Simulation summary

Formula & Space group & Case & Theory & Remark & Result & experimental value \\
\hline
3R-molybdenum ditelluride & - & two-dimensional crystal, layer count 3 & r²SCAN & doubtful & electron affinity χ 3.86 eV & MoTe2 (P63/mmc): electron affinity 4.14 eV (film, 5.6 nm, UPS valence edge combined with the Tauc gap) \\
PtCs₂C₂ & P3̄m1 & Au atom occupying a Pt lattice site (Au(Pt)), substituted fraction x = 1/6 & GGA-PBEsol & doubtful: the moment doesn't fit the electron count, so bands are partly filled on this k-mesh & cell spin magnetic moment 0.778 μ_B; maximum local spin moment 0.023 μ_B & - \\
Ti₄C₃N & R3̄m & S atom occupying a N lattice site (S(N)), substituted fraction x = 1/4 & DFT-LDA & doubtful: it includes the strain energy of another functional's geometry & substitution energy E_sub 2.46 eV & - \\
α-cobalt & P6₃/mmc & Fe substitutional (Fe(Co)), substituted fraction x = 1/36 & GGA-PBE & - & D(E) averaged from about 0.4 eV below to about 0.4 eV above EF 0.978 states/eV per atom; spin polarization near the Fermi level -51.73 %; cell spin magnetic moment 58.1 μ_B; maximum local spin moment 2.476 μ_B & - \\
Al₂GaAs₃ & I4̄m2 & (100) face, t_film = 8.1 Å & HSE06@PBE & - & electron affinity χ 3.81 eV & - \\
NiCoF₄ & Cmmm & (010) face, t_film = 13.3 Å & r2SCAN+rVV10 & - & maximum local spin moment 2.791 μ_B & - \\
L12 Co₃Ti & Pm3̄m & (111) face, t_film = 10.2 Å & GGA-PBE & - & D(E) averaged from about 0.2 eV below to about 0.2 eV above EF 1.160 states/eV per atom; spin polarization near the Fermi level -53.85 %; maximum local spin moment 1.299 μ_B & - \\
Ni₂SrAs₂ & - & slab cut parallel to the (101) plane, thickness ≈ 8 Å, indices referred to the ordered cell, Sb substituted for the outermost As & GGA-PBEsol & - & average nearest-neighbor distance ⟨dNN⟩ 2.472 Å; distance between the outermost atomic planes 7.287 Å; distance from a substituted site to the nearest host atom in the film 2.427 Å & - \\
beta-tin Si & I41/amd & - & r²SCAN & - & computed bandgap 0.00 eV & Si (cubic, Fd-3m): band gap 1.11 eV \\
RuTiHfN₃ & P3m1 & neutral Ru vacancy (V(Ru)), 24-atom supercell, referenced to the pure elements & GGA-PBEsol & - & defect formation enthalpy ΔHf -1.72 eV & - \\
SnTiSr₂O₆ & P4/mmm & - & GGA-PBEsol & doubtful & hole effective mass (harmonic mean over directions) 1.092 m_e & - \\
TlScS₂ & P6₃/mmc & Hg atom occupying a Tl lattice site (Hg(Tl)), substituted fraction x = 1/8 & GGA-PBEsol & - & substitution energy E_sub 1.16 eV & - \\